DFT results

Formula & Symmetry & Case & Functional & Remark & Result & experimental value \\
\hline
ScCd4 & I4/m & - & PBEsol & - & volume 21 Å³ per atom & - \\
SnGe & No. 156 & - & PBE+rVV10L & - & density of states within about 0.2 eV of the Fermi level 0.117 states/eV per atom & - \\
BaSn2PAs & No. 99 & - & PET-MAD-S 1.6 (machine-learned potential) & without LO-TO splitting & highest zone-center phonon 226 cm⁻¹ & - \\
CuPt-ordered In2PAs & - & uniaxial strain ∥ [0001]: +0.5% & LDA & - & volume 26 Å³ per atom & - \\
W2MoSi6 & C2/m & -4.5% biaxial strain in the (001) plane & PBE & - & volume 13 Å³ per atom & - \\
HfTi4N5 & I4/m & -4.5% biaxial strain in the (100) plane, other dimensions held & r2SCAN & - & density of states within about 0.2 eV of the Fermi level 0.385 states/eV per atom; energy relative to the unstrained cell 105.4 meV/atom; mean in-plane stress, positive in tension -42.07 GPa & - \\
ScInSi2O7 & C2 & +3% uniaxial strain along [010] & revPBE & - & calculated band gap 3.5 eV & - \\
Ge2Si3 & No. 166 & - & r2SCAN & - & hole mass (harmonic mean over directions) 0.173 m_e & - \\
Al4AsSb3 & No. 121 & under biaxial strain of +2.4% in the (001) plane & PBEsol & - & volume 28 Å³ per atom & - \\
FeCo2Ni3 & No. 12 & pressurized to 10 GPa & PBEsol & - & volume 10 Å³ per atom & - \\
Na2AuClBr2 & No. 156 & - & PET-MAD-S 1.6 (machine-learned potential) & - & formation energy -1.2 eV per atom & - \\
Fe4Mn & No. 139 & - & MEAM (force field) & - & elastic constant C44 110.9 GPa; Poisson's ratio (Hill average) 0.290; longitudinal speed of sound in a polycrystal 5.866 km/s; transverse speed of sound in a polycrystal 3.192 km/s; elastic Debye temperature 465.2 K & - \\
Zr2Ti2Si3Ge & No. 6 & - & optB88-vdW & doubtful: it includes the strain energy of another functional's geometry & formation energy -0.7 eV per atom & - \\
NbCd & No. 51 & under biaxial strain of +1% in the (001) plane & CHGNet 0.3.0 (machine-learned potential) & - & energy relative to the unstrained cell 1.937 meV/atom; mean in-plane stress, positive in tension 1.585 GPa & - \\
Al5P3N2 & No. 160 & - & MACE-MPA-0 (machine-learned potential) & - & formation energy -0.7 eV per atom & - \\
alumotantite (aluminium tantalate) & - & uniaxial strain ∥ [010]: +2% & PBE & doubtful & hole mass (harmonic mean over directions) 1.458 m_e & - \\
CaAl2ZrO6 & P4/mmm & - & SCAN & - & calculated band gap 2.2 eV & - \\
Ni6BSi2 & No. 189 & uniaxial strain ∥ [0001]: -1.6% & PET-MAD-S 1.6 (machine-learned potential) & - & energy relative to the unstrained cell 0.481 meV/atom; uniaxial stress, positive in tension -1.007 GPa & - \\
GeBi3SbS7 & No. 156 & - & LDA & - & hole mass (harmonic mean over directions) 0.333 m_e & - \\
tetragonal rutile stannic oxide & - & under biaxial strain of -1.6% in the (001) plane & revTPSS & - & electron effective mass 0.18 electron masses & unstrained SnO2 (P42/mnm): electron mass = 0.3 m_e (density-of-states) \\
HfZr2TiO8 & No. 160 & - & LDA & doubtful: it includes the strain energy of another functional's geometry & formation energy -3.8 eV per atom & - \\
MgZnAsCl & No. 156 & - & PET-OMat-S (machine-learned potential) & - & volume 27 Å³ per atom & - \\
WPF & No. 187 & - & vdW-DF & - & calculated band gap 0.0 eV & - \\
Pb3In5 & C222 & - & PET-MAD-S 1.6 (machine-learned potential) & - & formation energy 0.0 eV per atom & - \\
La3In4Cl & No. 140 & under biaxial strain of -4.5% in the (100) plane & PBEsol & - & lattice constant c 11.12 Å; density 7.442 g/cm³; mean distance to the nearest neighbour 2.858 Å; shortest distance from Cl to its first shell of neighbours 2.779 Å; longest distance from Cl to its first shell of neighbours 3.389 Å; strain normal to the (100) plane 3.029 % & - \\
simple cubic elemental tin & - & - & WC & - & volume 28 Å³ per atom & Sn (I41/amd): volume = 27.05 Å³/atom (diffraction) \\
ScGa2AlS6 & No. 146 & - & LDA & - & calculated smallest direct gap 1.039 eV & - \\
Ga2Al3P2As3 & No. 44 & - & GFN1-xTB (tight binding) & - & volume 22 Å³ per atom & - \\
WPt & No. 123 & uniaxial strain ∥ [110]: -3% & PET-OMat-S (machine-learned potential) & - & volume 15 Å³ per atom & - \\
GeSi2O6 & C222 & at 12 GPa & PBE+D3(BJ) & - & calculated smallest direct gap 4.621 eV & - \\
zirconium oxide & No. 29 & - & PBE & - & calculated band gap 3.9 eV & ZrO2 (P21/c): band gap = 5.5 eV \\
In3GaP4 & No. 115 & - & GW (G0W0 from PBE) & - & calculated smallest direct gap 1.057 eV & In0.75Ga0.25P (P63mc): band gap = 1.6 eV (nanostructure, 10 K, photoluminescence assigned to band-to-band emission) \\